| formula | symmetry | functional | volume [Å³/atom] | measured |
|---|---|---|---|---|
| lead hexacyanoferrate(II) | No. 147 | r2SCAN+rVV10 | 15 | - |
| Ti3WMo2B4 | No. 38 | DFT (r2SCAN) | 11 | - |
| TlPb2LaBr8 | No. 10 | r2SCAN+rVV10 | 37 | - |
| Zr4Ni3Rh | No. 25 | DFT (r2SCAN) | 17 | - |
| Ti2Pd2Au3 | No. 12 | DFT (r2SCAN) | 16 | - |
| rubidium hexafluorozirconate | No. 63 | DFT (r2SCAN) | 16 | Rb2ZrF6 (P-3m1): volume = 17.60 Å³/atom (diffraction) |
| filled skutterudite BaPt4Ge12 | - | DFT (r2SCAN) | 19 | - |
| LaGaAl | No. 62 | DFT (r2SCAN) | 23 | - |
| C14H9LaN2O10 | No. 2 | r2SCAN+rVV10 | 10 | - |
| Y6C2NS3 | No. 12 | DFT (r2SCAN) | 19 | - |
| BSCl | No. 62 | r2SCAN+rVV10 | 17 | - |
| (NH4)2NaVF6 | No. 12 | r2SCAN+U | 8 | - |
| Pd8GaSi2 | No. 12 | DFT (r2SCAN) | 15 | - |
| Ba(OH)At | No. 62 | r2SCAN+rVV10 | 26 | - |
| Sc3HfSn2C2 | P3m1 | DFT (r2SCAN) | 18 | - |
| LaScO2Se | No. 63 | DFT (r2SCAN) | 18 | - |
| ErMnNi4 | No. 216 | DFT (r2SCAN) | 13 | - |
| ordered Hf0.5Ti1.5N | No. 164 | DFT (r2SCAN) | 13 | - |
| Ag3NpI2Cl6 | No. 12 | r2SCAN+rVV10 | 28 | - |
| beta-bismuth monoiodide | - | r2SCAN+rVV10 | 40 | volume = 39.78 Å³/atom (diffraction) |
| Cs2LiPuI5 | Cmc21 | r2SCAN+U | 47 | - |
| MgZnTi2O6 | No. 146 | DFT (r2SCAN) | 10 | - |
| Ta3CrAl2C2 | No. 156 | DFT (r2SCAN) | 14 | - |
| Zr3GeO | No. 63 | DFT (r2SCAN) | 17 | - |
| MgV4Ru5 | No. 123 | DFT (r2SCAN) | 14 | - |
| Ba6Au2NS | No. 14 | r2SCAN+rVV10 | 35 | - |
| RbK2CrF8 | No. 10 | r2SCAN+U | 16 | - |
| BiGaWO6 | No. 163 | DFT (r2SCAN) | 13 | - |
| NbCoRhIn | F-43m | DFT (r2SCAN) | 16 | - |
| YZr2 | No. 63 | DFT (r2SCAN) | 26 | - |
| Ca2LaNi | Cmcm | DFT (r2SCAN) | 31 | - |
| Cs3Ir2O6 | No. 148 | DFT (r2SCAN) | 20 | - |